Computed values

crystal & symmetry & case & experiment & method & remark & result \\
\hline
CeIrGe$_3$ & I4mm, #107 & - & ordered moment = 0.62 μB (for Ce, 1.5 K, powder neutron diffraction) & HISS & - & density of states within about 0.2 eV of the Fermi energy 0.204 states/eV per atom; DOS spin polarization near E$_F$ -3.36 %; largest local magnetic moment (spin contribution) 0.993 μB \\
LaYNi$_2$Ge$_4$ & Amm2, #38 & - & - & PET-OMAD-S (machine-learned potential) & - & V/N 18 A^3/atom \\
PdNiGe$_2$ & P2$_1$/m, #11 & -2.4% uniaxial strain parallel to [001] & - & r²SCAN & - & cell length a 5.577 Å; cell length b 3.556 Å; unit cell dimension c 5.905 Å; crystal density 8.802 g/cm³; mean distance to the closest neighbouring atom 2.388 Å; shortest Pd–neighbor distance in the first coordination shell 2.497 Å \\
Rb$_3$NbCO$_8$ & Cm, #8 & - & - & PET-MAD-S 1.6 (machine-learned potential) & without LO-TO splitting & ω$_{max}$(Γ) 1568 1/cm \\